compound & space group & system & method & remark & E$_{vac}$ − E$_{VBM}$ [eV] & observed \\
\hline
GaIn$_4$P$_5$ & No. 160 & (11$\bar{2}$0) surface plane, thickness t = 8.3 Å & PBE+D3(BJ) & - & 5.39 & - \\
Al$_4$GaAs$_5$ & No. 160 & (11$\bar{2}$0) surface plane, thickness t = 6.1 Å & PBE & - & 5.29 & - \\
AlInCu$_2$O$_4$ & No. 12 & (010) surface plane, thickness t = 7.6 Å & PBEsol & - & 4.60 & - \\
BN & - & freestanding sheet & PBEsol & - & 6.01 & - \\
Sb$_2$SeTe$_2$ & No. 160 & freestanding sheet, N = 2 layers & r2SCAN+D3(BJ) & doubtful & 4.48 & - \\
TiO$_2$ & No. 62 & (001) surface plane, thickness t = 13.5 Å & optB88-vdW & - & 6.61 & TiO2 (P42/mnm): ionisation energy = 7.57 eV (single crystal, (001) face, UPS work function plus XPS valence-band edge) \\
TiGe & P63/mmc & (0001) surface, 7.6 Å film & r2SCAN & - & 4.79 & - \\
LaNaOSe & No. 160 & (11$\bar{2}$0) surface plane, thickness t = 12.0 Å & r2SCAN & - & 4.26 & - \\
Al$_4$P$_3$Sb & No. 160 & (11$\bar{2}$0) surface plane, thickness t = 4.0 Å & r2SCAN & - & 5.93 & - \\
3R-MoSe2 & R3m & sheet, 2 layers & revTPSS & doubtful & 5.04 & - \\
Sn$_2$STe & No. 166 & (11$\bar{2}$0) surface plane, thickness t = 4.3 Å & optB88-vdW & - & 4.84 & - \\
AlScO$_3$ perovskite & - & (001) surface plane, thickness t = 9.9 Å & PBE & - & 6.33 & - \\
HfO2 & P42/nmc & (100) surface, 9.0 Å film & PW91 & - & 4.98 & - \\
ScYN$_2$ & No. 12 & (010) surface plane, thickness t = 8.3 Å & PBE & - & 2.47 & - \\
Al2InGa2P3As2 & Cm & (010) surface, 8.0 Å film & PBE & - & 5.32 & - \\
NaCl & - & (110)-oriented slab, ca. 8 Å thick, outermost sodium exchanged for potassium & PBE+rVV10L & - & 5.60 & - \\
AlInCdS$_4$ & No. 160 & freestanding sheet, 1-layer & r2SCAN+D3(BJ) & doubtful & 5.44 & - \\
CdSnPBi & No. 160 & (11$\bar{2}$0) surface plane, thickness t = 4.5 Å & PBE & - & 4.84 & - \\
TlMoCs$_2$F$_6$ & No. 225 & (110) surface plane, thickness t = 10.1 Å & r2SCAN & - & 3.54 & - \\
AlGaAs2 & Cm & (010) surface, 6.0 Å film & optB88-vdW & - & 5.41 & - \\
InScN$_2$ & No. 123 & (110) surface plane, thickness t = 11.3 Å & PBE & - & 3.69 & - \\
alpha-SnO & P4/nmm & sheet, 2 layers & optB86b-vdW & - & 4.70 & SnO (P4/nmm): ionisation energy = 4.65 eV (film, p-type, measured in air, photoelectron spectroscopy in air) \\
SiGe & No. 166 & (0001) surface plane, H-terminated 6.5 Å slab & PBE & - & 4.82 & - \\
Pt$_4$SSe$_7$ & No. 6 & freestanding sheet, N = 2 layers & vdW-DF-cx & doubtful & 4.89 & - \\